DFT results

rhombohedral Ca1 Cl6 Ni1 (space group R-3, no. 148)
functional: LDA
calculated smallest valence-to-conduction band gap at the same k-point: 0.748 eV

tetragonal Fe5 Ge1 Sn2 (space group I4/mmm, no. 139)
functional: PBEsol
DOS within ~0.2 eV of EF: 0.688 states/eV per atom
near-EF spin polarization: 52.81 %
max. atomic spin moment ms: 2.619 μB

trigonal Se, under +4.5% shear between [11-20] and [0001]
functional: mBJ
remark: doubtful: the result may owe much to the strain of another method's geometry
threshold energy for strong absorption (10 per micrometer): 2.614 eV

orthorhombic Ge4 Ni1 Os1 Y2 (space group Amm2, no. 38)
functional: HSE06
bulk modulus: 109 GPa

Co2C (space group Pnnm), +0.8% uniaxial strain along [001]
functional: LDA
calculated band gap Eg: 0.0 eV

rhombohedral H3 Li3 O3 W1 (space group R3, no. 146)
functional: PBEsol
bulk modulus: 49 GPa

Zr4BN3 (space group Pm-3m)
functional: HSE06
calculated band gap Eg: 0.0 eV

hexagonal B1 Ni4 Y1 (space group P6/mmm, no. 191), under biaxial strain of +1% in the (0001) plane
functional: LDA
DOS within ~0.4 eV of EF: 0.607 states/eV per atom

monoclinic Ga1 Mg1 (space group C2/m, no. 12), -0.8% [001] uniaxial strain
functional: PET-MAD-S 1.6 (machine-learned potential)
mean atomic volume: 19 Å³/atom
lab value: unstrained Ga1 Mg1 (I41/a): volume 19.16 Å³/atom (diffraction)

trigonal Cr4 Se8 Ti1 (space group P-3m1, no. 164)
functional: mBEEF
remark: doubtful: it includes the strain energy of another functional's geometry
ΔHf: -0.7 eV per atom

pyrochlore Bi2Sn2O7 (space group Fd-3m, no. 227), -2% [110] uniaxial strain
functional: M08-SO
calculated smallest valence-to-conduction band gap at the same k-point: 6.629 eV
median optical transition energy: 10.40 eV

orthorhombic Ag1 Al4 Ir1 Sc2 (space group Amm2, no. 38)
functional: TM
calculated band gap Eg: 0.0 eV